Calculated properties

According to PBEsol, WMo2C3 in P-6m2, #187 (at 3 GPa) has an average volume per atom of 10.1 Å³/atom.
According to r2SCAN, NbAs (niobium monoarsenide) in I41md, #109 has an average volume per atom of 17.6 Å³/atom. In experiments on NbAs (I41md), the volume is 17.39 Å³/atom (diffraction).
According to PBE, ordered ZnSn0.5Ge0.5O3 in R3, #146 has a unit-cell edge length a of 5.223 Å, a c-axis length of 13.77 Å, a crystallographic density Dx of 6.403 g/cc, an average distance from each atom to its closest neighbor of 1.968 Å, a smallest first-neighbour distance of zinc of 2.006 Å and a longest Zn–X distance (X = first-shell neighbor) of 2.025 Å.
At the PBEsol level, CaMgGe in F-43m, #216 (remark: doubtful) shows a total (electronic + ionic) dielectric constant of 17.3.